HSE gives SiMnSe4 (No. 12) ((100) biaxial strain, ε = -0.5%) a mean density of states in a window of roughly ±0.2 eV centred on E_F of 0.101 states/eV per atom, a spin polarization around the Fermi energy of 74.03 % and a maximum site-projected spin moment of 3.698 Bohr magnetons.
GGA-PBEsol predicts that V3MoC4 (No. 123) has a lowest zone-center optical phonon frequency (negative if imaginary) of 154.7 1/cm.
PET-OMat-S (machine-learned potential) predicts that Cu3IrAl8 (No. 221) (remark: without LO-TO splitting) has a highest Γ-point phonon frequency of 334 1/cm.
PET-OMat-S (machine-learned potential) predicts that Ti4CoZn3 (No. 123) has a single-crystal elastic constant C44 of 45.34 GPa, an isotropic Poisson ratio (VRH) of 0.375, an aggregate compressional wave velocity V_P of 5.133 km s⁻¹, a speed of sound (shear waves, polycrystal) of 2.296 km s⁻¹ and an elastic Debye temperature θ_D of 313.0 K.
OFR2 gives Ta2Mo5 (C2/m) a mean density of states in a window of roughly ±0.2 eV centred on E_F of 0.503 states/eV per atom.
N12 gives PdS2I6 (P-1) a calculated E_g of 0.61 eV.
r²SCAN+D3(BJ) gives C10H16N2O3S4 (No. 15) a unit-cell parameter a of 25.02 angstrom, a lattice constant c of 14.80 angstrom, a ρ of 1.582 g/cm^3, a mean NN distance of 1.202 angstrom and an angle β between the conventional lattice vectors a and c of 104.2 degrees.
PET-OMat-S (machine-learned potential) gives Pb2Cd2SnSe5 (No. 160) (R3m configuration, 12% heteroatomic pairs) a cell volume per atom of 27.0 A^3/atom.
r²SCAN+D3(BJ) predicts that SrCuSF (No. 129) has a calculated min. direct gap of 2.162 eV. In experiments on SrCuSF (P4/nmm), the band gap is 3.1 eV.
PET-MAD-S 1.6 (machine-learned potential) gives Ca5Bi2O2 (P4/mmm) (+3.6% biaxial strain in the (001) plane) a cell volume per atom of 25.7 A^3/atom.
r²SCAN gives Ba5V5O14 (P-3m1) (+0.5% biaxial strain in the (0001) plane) a cell volume per atom of 14.6 A^3/atom.
HSE06+D3 gives C10H6Se2 (No. 2) a calculated E_g of 3.11 eV.
HSE predicts that TlCu2InCl6 (No. 148) (uniaxially strained by -2.25% along [11-20]) has a lattice constant c of 22.10 angstrom, a ρ of 3.841 g/cm^3, a mean NN distance of 2.382 angstrom, a shortest Cl–X distance (X in the first shell) of 2.249 angstrom, a maximum first-shell Cl–neighbour separation r_max of 2.264 angstrom and a mean transverse normal strain of 1.081 %.
DD-r²SCANH predicts that 4H-SiC has a calculated E_g of 3.45 eV. In the lab, it shows a band gap of 3.26 eV (4H, 300 K).
r²SCAN predicts that Mg7MnO8 (No. 123) (uniaxially strained by -1% along [110]) has a mean transverse normal strain of 0.200 %.
GGA-PBEsol gives HfFeAl5 (No. 123) (-3.6% equibiaxial strain in (110), other strain components zero) a strain energy E_s of 41.52 meV/atom and an average of the two in-plane principal stresses (tension taken as positive) of -12.56 GPa.